Computed values

Crystal	Symmetry	Case	Method	Remark	Result	experimental value
SnGe3	C2/m	-	PET-OMat-S (machine-learned potential)	-	volume 26.9 Å³/atom	-
hexagonal close-packed nickel	-	spins alternating (0001) planes	vdW-DF-cx	-	largest spin moment on one atom 0.000 μB	Ni (Fm-3m): ordered moment 0.62 μB (for Ni, neutron scattering)
CoAg₂Cu	P2/m	-	EAM (force field)	-	volume 14.6 Å³/atom	-
WMoSe2Te2	P-6m2	+0.75% uniaxial strain along [1-100]	PBE+rVV10L	doubtful	hole mass (harmonic mean over directions) 0.966 m_e	-
Sb₂S₂Te	I4/mmm	-	r2SCAN	doubtful	density of states within about 0.2 eV of the Fermi level 0.113 states/eV per atom	-
CsRbGe₂Br₆	Pm	on the lattice of CsRbGe2I6	PBEsol	-	calculated band gap 3.19 eV	-
TmNi4As2	P42/mnm	-	PBE	-	energy of formation -0.62 eV/atom	-
Sr2NbTiO6	P4/mmm	+1% biaxial strain in the (001) plane, other dimensions held	PBEsol	-	density of states within about 0.2 eV of the Fermi level 0.215 states/eV per atom; energy relative to the unstrained cell 3.353 meV/atom; mean in-plane stress, positive in tension 4.305 GPa	-